Simulation summary

rhombohedral Li₂PNbS₆ (No. 146), uniaxially strained by -1% along [11̄00] by PBE0@PBE -> theoretical minimum vertical band gap 2.273 eV
rock-salt LiBr (Fm-3m), at 5 GPa by GW (G0W0 from PBE) -> theoretical minimum vertical band gap 8.062 eV [experimental value: LiBr (NaCl structure, Fm-3m) at ambient pressure: band gap 7.95 eV]
MgCdZn2O4 (Amm2) by PBE0@PBE -> theoretical minimum vertical band gap 2.967 eV
SiGeN2O (P21), -1% biaxial strain in the (100) plane by PBE -> theoretical minimum vertical band gap 3.986 eV
aluminum arsenide, -1% biaxial strain parallel to (001) by PBEsol -> theoretical minimum vertical band gap 1.768 eV [experimental value: unstrained AlAs (zinc blende, F-43m): smallest direct gap 2.9 eV (photoresponse of surface barrier contact)]
LiLaSn2O6 (P4/mmm) by PBE -> theoretical minimum vertical band gap 1.995 eV
cubic perovskite BTO, Pm-3m starting model by GW (G0W0 from PBE) -> theoretical minimum vertical band gap 3.184 eV [experimental value: band gap 3.41 eV (thermal gap from high-temperature equilibrium conductivity (above 600 C), conductivity minimum vs PO2)]
hexagonal AlScIn₂O₆ (No. 187) by B3LYP -> theoretical minimum vertical band gap 4.501 eV